Simulation summary

compound  symmetry  system  experimental value  method  remark  result
AuCuNiSn  F-43m, cubic  -  -  PBE  -  energy of formation 0.16 eV per atom
Ge2LaMn2  I4/mmm, tetragonal  -  saturation moment per atom 0.6 μB (ThCr2Si2 type, powder, 4.2 K, at 20 kOe, Faraday method)  AM05  -  net moment 0.76 μB per atom
MoO10V2W  -  nanosheet, biaxial strain ε∥ = +1%  -  HSEsol  -  net moment 0.14 μB per atom
HfMoN2  P3m1, trigonal  at the lattice parameters of TiMoN2  -  PBE  -  mean distance to the nearest neighbour 2.143 Å; mean distance from the Hf site to its 6 nearest neighbours 2.200 Å
cesium scandium molybdate  P-3m1, trigonal  +1% uniaxial deformation along [1-100]  -  PBE  -  volume 21.0 Å³ per atom
Mo2ReS5Se  -  nanosheet  -  PBE  doubtful  work function 3.88 eV
AsGa6P5  Pmm2, orthorhombic  (100) biaxial strain, ε = +1.6%  -  HSE06@PBE  -  theoretical band gap 1.74 eV
WReS4  -  sheet, -1% uniaxial strain along a shortest lattice vector  -  PBEsol  -  density of states within about 0.2 eV of the Fermi level 0.452 states/eV per atom; energy relative to the unstrained cell 0.974 meV/atom; uniaxial stress, positive in tension -1.055 N/m
CoF4Ni  P21/c, monoclinic  -0.75% uniaxial deformation along [010]  -  PBEsol  -  volume 11.1 Å³ per atom
BaCaHf2O6  P4/mmm, tetragonal  -  -  MACE-MPA-0 (machine-learned potential)  -  shear modulus (Hill average) 86.72 GPa; Young's modulus (Hill average) 221.2 GPa; elastic constant C11 319.4 GPa; elastic constant C12 92.04 GPa; elastic constant C13 83.24 GPa; elastic constant C33 320.4 GPa
LaPd2  P6/mmm, hexagonal  -  -  PET-OMat-S (machine-learned potential)  -  volume 22.8 Å³ per atom
AlAsFeMn  P21, monoclinic  +1% uniaxial deformation along [100]  -  PBEsol  -  volume 12.6 Å³ per atom
rock-salt barium sulfide  -  under 2 GPa pressure  BaS (Fm-3m) at ambient pressure: volume 32.58 Å³/atom (diffraction)  PBE  -  volume 32.6 Å³ per atom
CO2  P3221  at 10 GPa  CO2 (solid, Pa-3) at ambient pressure: density 1.53 g/cm³ (solid)  PBEsol  -  lattice constant a 3.954 Å; lattice constant c 4.547 Å; density 3.562 g/cm³; mean distance to the nearest neighbour 1.382 Å; shortest distance from C to its first shell of neighbours 1.382 Å; longest distance from C to its first shell of neighbours 1.390 Å
GeSe  -  sheet, +1% biaxial strain in its plane  -  LDA  -  energy relative to the unstrained cell 1.748 meV/atom; mean in-plane stress, positive in tension 0.723 N/m
ordered Ge0.5Si0.5O2  C2221, orthorhombic  -1% uniaxial deformation along [001]  -  PBEsol  without LO-TO splitting  top optical phonon 1091 cm⁻¹